compound & space group & case & method & remark & result & experimental value \\
\hline
BeCd$_5$S$_3$Te$_3$ & Cm & - & PET-OMat-S+D3(BJ) (machine-learned potential) & - & atomic volume 27 Å^3/atom & - \\
δ-NOTa (100) & - & thickness t = 7.8 Å & vdW-DF2 & doubtful: it includes the strain energy of another functional's geometry & E$_{surf}$ 1.0 J m-2 & - \\
anti-PbCl2-type Rb$_2$Te (010) & - & thickness t = 5.5 Å & r2SCAN+D3(BJ)-ATM & - & E$_{surf}$ 0.2 J m-2 & - \\
Ba$_2$Bi$_2$NiO$_{12}$Te$_2$ & R-3 & - & DFT-r2SCAN & - & formation energy from the elements -1.8 eV/atom & - \\
chalcopyrite CdSnAs2 & I-42d & Co substituting for Cd, 1 in 8 & N12 & doubtful: it includes the strain energy of another functional's geometry & substitution energy E$_{sub}$ 0.9 eV & - \\
Ca$_2$SrZn$_2$ & P4/mbm & Cd incorporated on the Zn sublattice, 1/12 substitution & DFT-HSE06 & - & substitution energy E$_{sub}$ -0.2 eV & - \\
Al$_8$C$_{16}$SbTi$_{23}$ & P3m1 & - & DFT-r2SCAN & - & DOS within ~0.4 eV of E$_F$ 0.315 states/eV per atom & - \\
Mo$_6$V (10-11) & R-3m & thickness t = 3.7 Å & DFT-HSE06 & - & vacuum work function 3.9 eV & - \\
PbZnSe2 & P63mc & Ga substituting for Pb, 1 in 8 & r2SCAN+rVV10 & doubtful & substitution energy E$_{sub}$ 0.7 eV & - \\
HfMnSi$_2$Zr & C2/m & - & WC & doubtful: it includes the strain energy of another functional's geometry & formation energy from the elements -0.8 eV/atom & - \\
LaYBi & P4/nmm & (100) surface, 9.2 Å film & DFT-HSE06 & doubtful: it includes the strain energy of another functional's geometry & E$_{surf}$ 0.9 J m-2 & - \\
Al$_2$Cu$_3$Y & P6/mmm & neutral Y interstitial, 54-atom supercell, referenced to the pure elements & PET-OMat-S (machine-learned potential) & doubtful & energy of formation 1.0 eV & - \\
AuLaO$_3$ & P2$_1$/m & neutral Cu interstitial defect, 30-atom supercell, referenced to the pure elements & BLYP & doubtful: it includes the strain energy of another functional's geometry & energy of formation 2.1 eV & - \\
B$_2$Rh$_5$Sc$_2$Zn & P4/mbm & - & r2SCAN+SOC & - & DOS within ~0.4 eV of E$_F$ 0.353 states/eV per atom & - \\
AsBiSe$_3$ & R3m & isolated sheet, 2 ML & DFT-r2SCAN & - & electron affinity 5.0 eV & - \\
As$_2$CuYb (100) & P4/nmm & thickness t = 3.9 Å & DFT-PBEsol & - & E$_{surf}$ 1.0 J m-2 & - \\
CaOSZn (11-20) & P6$_3$mc & thickness t = 3.7 Å & DFT-HSE06 & - & calculated direct band gap 4.258 eV & bulk CaOSZn (P63mc): band gap 3.7 eV (experimental value quoted from Sambrook et al. 2007) \\
Ti4MoAl3 & Cm & neutral Ti-on-Al antisite (next to 3 Al, 2 Mo and 7 Ti), 32-atom cell & vdW-DF2 & - & DOS within ~0.4 eV of E$_F$ 0.943 states/eV per atom & - \\
GaInN$_3$Sc & Cm & neutral Sc antisite on the Ga site (site 1 of 2), 36-atom supercell, referenced to the pure elements & r2SCAN+D3(BJ)-ATM & - & energy of formation -2.8 eV & - \\
Ga$_2$O$_4$Sn & Ama2 & Cl incorporated on the O sublattice (site 1 of 3), 1/24 substitution & DFT-PBEsol & - & substitution energy E$_{sub}$ 3.3 eV & - \\
AsIn$_5$NP$_3$ (11-20) & R3m & thickness t = 6.1 Å & DFT-r2SCAN & - & E$_{surf}$ 0.6 J m-2 & - \\
CaCu$_6$O$_8$ & Fm-3m & N incorporated on the O sublattice, 1/32 substitution & PBEsol+DMFT & - & largest persistent d-electron local moment in the paramagnet 0.459 μ_B; largest equal-time local magnetic moment of any d shell 0.891 μ_B & - \\
CaCoRuSi$_2$ & I-4m2 & - & DFT-PBEsol & - & elastic stiffness constant C$_{33}$ 177.9 GPa; elastic stiffness constant C$_{44}$ 73.33 GPa; ν$_{VRH}$ 0.255; aggregate compressional wave velocity V$_P$ 6.417 km s⁻¹; transverse sound velocity v$_t$ of the polycrystalline aggregate 3.677 km s⁻¹; Debye temperature from elastic constants 486.4 K & - \\
MgSSeZn & Pm & Ga incorporated on the Zn sublattice (next to 1 S and 3 Se), Ga doping level: 25% & DFT-HSE06 & - & calculated maximum gap around the Fermi energy 2.122 eV; calculated HOMO-LUMO gap 0.000 eV & - \\